We ran SevenNet-0 (machine-learned potential) on AlB2-type CrB₂ and found that its bulk modulus is 294 GPa. Measurements on it find a bulk modulus of 230 GPa (powder, high-pressure X-ray diffraction).
When Ca2LaYMg4Si4 [C2/m] is calculated with PBEsol, the bulk modulus is 58 GPa.
When Ni₂Au₃Sr [P6/mmm] is calculated with r²SCAN, the bulk modulus is 117 GPa.
We ran PBEsol on Al₅Pt₂Co₂Rh [P4/mmm] and found that its bulk modulus is 198 GPa.
We ran r²SCAN on ZnMo₂N [P6₃/mmc] and found that its bulk modulus is 235 GPa.
We ran PET-OMat-S (machine-learned potential) on Bi₇Al₅Ga₂ [R3m] and found that its bulk modulus is 37 GPa.
When AgKCl₃ [C2/c] is calculated with PET-OMat-S (machine-learned potential) (remark: doubtful: it relaxed to a cell whose proportions differ from the given one's by over 8%), the bulk modulus is 11 GPa.
When PbBaI [R3̄m] is calculated with r2SCAN+D3(BJ), the bulk modulus is 18 GPa.
When CuNi₂Pd₄Co [P4mm] is calculated with PBEsol, the bulk modulus is 204 GPa.
We ran EAM (force field) on Pt2AgCu4 [R3m] and found that its bulk modulus is 141 GPa.
When Co₂P [I4/mmm] is calculated with PBEsol, the bulk modulus is 248 GPa.
We ran PBEsol on TiSeO [P3₁] and found that its bulk modulus is 15 GPa.